Computed values

HSE06 run on Nb₅Te₄(101) (I4/m, no. 87), 6.8 Å film finished: calculated bandgap energy = 0.00 eV
rMS-RPBEl run on Hf8C3N4 (C2/m), Zr substituting for Hf (next to 1 C and 4 N), 1 in 16 (remark: doubtful: it includes the strain energy of another functional's geometry) finished: ΔE_sub = -0.04 eV
r2SCAN run on Cu₃Se₂Tl (C2/m, no. 12) finished: volume = 19.7 Å3/atom
PBEsol run on AuCa₂Pt (P2₁/m, no. 11) finished: density of electronic states g(E) within roughly 0.2 eV on either side of the Fermi level = 0.338 states/eV per atom
LDA run on Ca2PdAu (Fm-3m), (110) surface, 12.5 Å film (remark: doubtful) finished: density of electronic states g(E) within roughly 0.2 eV on either side of the Fermi level = 0.526 states/eV per atom
LDA run on SrBi2S4 (Cmcm), As substituting for S (next to 4 Bi), 1 in 16 (remark: doubtful: differences from other cells or methods may come from unequal k-meshes, smearings or other settings) finished: largest local spin magnetic moment μ_spin = 0.297 Bohr magnetons
PBEsol run on Pb₆S₆Se₃Sn₄Te (Cm, no. 8) finished: density = 7.168 g cm⁻³, average nearest-neighbor distance ⟨dNN⟩ = 2.922 angstrom, unit-cell parameter a = 34.45 angstrom, b-axis lattice constant = 4.211 angstrom, lattice parameter c = 7.283 angstrom, interaxial angle β in the conventional cell = 93.92 °
HSEsol run on MgNiSc (Cmcm, no. 63) finished: calculated bandgap energy = 0.00 eV
HISS run on RhSnZr₆ (Pm-3, no. 200) finished: density of electronic states g(E) within roughly 0.4 eV on either side of the Fermi level = 0.788 states/eV per atom
rVV10 run on Mn2SSe2 (R-3m), sheet, 1 layer finished: average nearest-neighbor distance ⟨dNN⟩ = 2.518 angstrom, vertical height h between the lowest and highest atoms = 5.943 angstrom, unit-cell parameter a = 3.563 angstrom
HSE06 run on HgTeSe2, S substituting for Se in a sheet, 1 in 24 finished: calculated maximum gap around the Fermi energy = 2.188 eV, calculated highest occupied to lowest unoccupied eigenvalue gap = 2.188 eV
r²SCAN+D4 run on wurtz-stannite Cu₂S₄SiZn, point defect Bi_{Zn}, 1 in 4 finished: net spin magnetization integrated over the cell = 1 Bohr magnetons, largest local spin magnetic moment μ_spin = 0.295 Bohr magnetons
PBEsol run on Cd₂S₃TeZn₂(11-20) (R3m, no. 160), 10.1 Å film finished: surface energy = 0.19 J m⁻²
HISS run on RuTe₃V (R-3, no. 148) (remark: doubtful: the cell and its end members may not have kept one structure) finished: Ru₂Te₃–V₂Te₃ mixing energy (R-3 endmembers as reference) = 23.46 meV atom⁻¹
PBEsol run on CuO₄Pr₂ (I4/mmm, no. 139) finished: volume = 12.8 Å3/atom [observed: volume = 13.69 Å³/atom (diffraction)]
r²SCAN+SOC run on Te₂Y(100) (P4/nmm, no. 129), 15.3 Å film finished: work function Φ = 4.95 eV
MS-PBEl run on Cr₂Mo₃N₅ (P-6m2, no. 187), neutral point defect v_{N} (next to 6 Cr), 40-atom cell, from the pure elements (remark: doubtful: it includes the strain energy of another functional's geometry) finished: ΔEf = 0.10 eV
HSE06 run on In2Al3As5 (Cm), (010) surface, 8.3 Å film finished: calculated bandgap energy = 1.80 eV
PBEsol run on ordered W₀.₈Mo₀.₂(100) (I4/m, no. 87), 10.6 Å film finished: work function Φ = 4.36 eV
r2SCAN run on Pd₆SiZn(100) (I4/mmm, no. 139), 10.1 Å film finished: average nearest-neighbor distance ⟨dNN⟩ = 2.552 angstrom, film thickness (nucleus to nucleus) = 8.831 angstrom, smallest interatomic separation = 2.387 angstrom
PBEsol run on Ir₃W₂Zn (P4/mmm, no. 123), neutral point defect v_{Ir} (next to 4 Ir, 4 W and 4 Zn), 24-atom cell finished: density of electronic states g(E) within roughly 0.4 eV on either side of the Fermi level = 0.513 states/eV per atom
HISS run on Mn2Ga5 (P4/mbm), (100) surface, 13.0 Å film finished: net spin moment = 1.06 μB/atom
HISS+SOC run on N₃Ti₄Zn (P6₃/mmc, no. 194) finished: density of electronic states g(E) within roughly 0.4 eV on either side of the Fermi level = 0.330 states/eV per atom
PBE0+SOC run on wolframite-type MgMoO₄ (P2/c, no. 13), point defect Te_{Mo}, 25% Te finished: calculated maximum gap around the Fermi energy = 4.909 eV, calculated highest occupied to lowest unoccupied eigenvalue gap = 4.909 eV [observed: MgMoO4 (C2/m): optical gap = 4.97 eV (the energy at which the edge's Urbach tails converge, from 100 to 500 K, by optical absorption, on a single crystal)]